Ta2Ru8Al7Si in Amm2, (001) surface / the study of adsorption in HSE06 (starting from r²SCAN's structures) / E_ads(H) from HSE06: -0.95 eV / HSE06 adsorption energy of CO: -1.14 eV / difference in adsorption energy (H minus CO) at the HSE06 level: 0.19 eV
Ru2VSc in P4/mmm, (102)-oriented surface / r2SCAN / surface energy σ: 2.42 J/m2
Nb15GdC16 in Im-3m / r2SCAN / shear elastic modulus: 204 GPa / Young's modulus: 497 GPa
Pd10Mn9Ge8 in R3m, (10-11)-oriented surface / RPBE / RPBE molecular adsorption energy of H2O: -0.34 eV
OsTl2O5 in Pnma / r2SCAN / average volume per atom: 17.2 Å^3/atom
Rh6Na11KF36 in P321, (01-12)-oriented surface / r2SCAN / surface energy σ: 0.34 J/m2
Ta6Bi6SrBa2O27 in Immm, (101)-oriented surface / r2SCAN / surface energy σ: 0.97 J/m2
BeCN2 in I-42d / HSE06 / theoretical minimum direct energy gap: 5.85 eV
BeMgSi2As4 in I-4 / HSE06 / theoretical minimum direct energy gap: 1.79 eV / theoretical Eg^SOC: 1.69 eV
Ga2Co3Y in Cmmm / r2SCAN / theoretical bandgap energy: 0.00 eV
NiScC2 in Amm2, (100)-oriented surface / the study of adsorption in HSE06 (starting from r²SCAN's structures) / E_ads(H) from HSE06: -0.97 eV / HSE06 adsorption energy of CO: -1.82 eV / difference in adsorption energy (H minus CO) at the HSE06 level: 0.85 eV
Ga16Cd15PbO16N16 in P1 / HSE06 / average volume per atom: 13.5 Å^3/atom
CoTc3 in R-3m, (0001)-oriented surface / RPBE / RPBE-calculated nitrogen adsorption energy ΔE_N*: -1.03 eV
Ta3Re4Al in I4/mmm, (101) surface / r2SCAN / surface energy σ: 3.41 J/m2
Ta2Si3As in Cmcm / r2SCAN / shear elastic modulus: 100 GPa / Young's modulus: 252 GPa
B2 BeNi, (210)-oriented surface / r2SCAN / E_vac − EF: 4.64 eV
Cu2GaAlTe4 in Pmn21 / HSE06 / theoretical minimum direct energy gap: 1.25 eV / theoretical Eg^SOC: 1.05 eV [observed: Cu2GaAlTe4 (alloy, I-42d): band gap 1.42 eV (nanostructure), band gap 1.45 eV (nanostructure)]
Ag18Ba3K2 in R-3m / r²SCAN+rVV10 / mean surface energy of the equilibrium morphology: 0.43 J/m2 / fractional area of the dominant set of symmetry-equivalent faces on the Wulff polyhedron: 61 % / flatness of the Wulff construction: 3.1 / elongation of the Wulff polyhedron: 1 / Wadell sphericity of the Wulff polyhedron: 0.74 / formation energy at a particle size of 5 nm: 0.023 eV atom⁻¹
AlNb2Sc2C2Cl in P-6m2 / r2SCAN / bulk modulus B0: 138 GPa
La2MgSi2 in P4/mbm / r2SCAN / mean formation energy of a set of vacancies: 2.07 eV
GaAgZrSc in F-43m, neutral gallium vacancy defect, Ga-rich / r2SCAN / formation energy: 2.63 eV
TiMnO4 in P-421m, start: r²SCAN / spin-polarised G0W0 from r²SCAN / lowest empty d level relative to the conduction band minimum (G0W0 on top of r²SCAN): 0.00 eV
Ir2Os2Th3Si4 in Immm / r2SCAN / formation energy from the elements: -0.99 eV atom⁻¹
SnCsBr3 in Pnma / r²SCAN+rVV10 / formation energy from the elements: -1.36 eV atom⁻¹
In4Te3Se in P2/c / r²SCAN+rVV10 / density: 6.73 g/cm3 / energy relative to competing phases: 68 meV per atom / atomisation energy per atom: 3.02 eV atom⁻¹ / density of states at the Fermi level: 0.46 per eV per atom
Pt3Tc in R-3m / r2SCAN / shear elastic modulus: 86 GPa / Young's modulus: 234 GPa
2H beta-GaSe / r²SCAN+rVV10 / formation energy from the elements: -0.67 eV atom⁻¹ [observed: GaSe (phase not stated): formation enthalpy -158.99 kJ/mol (298 K)]
MgCaLiSiN3 in C2/m / an estimate of Ce³⁺'s light (PBEsol ΔSCF and a learned potential's force constants) / estimated Ce³⁺ Stokes shift: 0.55 eV / estimated bandwidth of each component of the Ce³⁺ emission doublet at room temperature: 291 meV
TaCu3Sr2O6 in P63/mcm / r2SCAN / shear elastic modulus: 30 GPa / Young's modulus: 82 GPa
Ge5Se4S in C2/m / HSE06 / theoretical minimum direct energy gap: 0.15 eV
Nb2NaKO6 in Amm2 / r2SCAN / magnetic moment: 0.00 μB/atom
AlZr4C2 in P63/mmc, (10-11)-oriented surface / r2SCAN / surface energy σ: 1.93 J/m2